Computed values

compound, space group, experimental value, theory, result
InGaAs2, No. 156, -, PET-MAD-S 1.6 (machine-learned potential), shear modulus (Hill average) 31.66 GPa; Young's modulus (Hill average) 80.38 GPa; elastic constant C11 101.0 GPa; elastic constant C12 40.69 GPa; elastic constant C13 27.87 GPa; elastic constant C33 129.2 GPa
Cd2Zn2S3Se, No. 156, -, MACE-MPA-0 (machine-learned potential), shear modulus (Hill average) 19.89 GPa; Young's modulus (Hill average) 53.21 GPa; elastic constant C11 82.23 GPa; elastic constant C12 42.58 GPa; elastic constant C13 34.39 GPa; elastic constant C33 106.1 GPa
LuInSi2O7, No. 5, -, PBEsol, shear modulus (Hill average) 63.02 GPa; Young's modulus (Hill average) 166.4 GPa; Poisson's ratio (Hill average) 0.320; longitudinal speed of sound in a polycrystal 6.501 km/s; transverse speed of sound in a polycrystal 3.343 km/s
boron nitride, No. 216, "shear modulus 399 GPa (zincblende, single crystal, Brillouin scattering), Young's modulus 890 GPa (cubic), C11 820 GPa (cubic (c-BN)), C12 190 GPa (cubic (c-BN)), C44 480 GPa", PET-OMAD-S (machine-learned potential), shear modulus (Hill average) 337.1 GPa; Young's modulus (Hill average) 772.6 GPa; elastic constant C11 707.3 GPa; elastic constant C12 191.8 GPa; elastic constant C44 403.4 GPa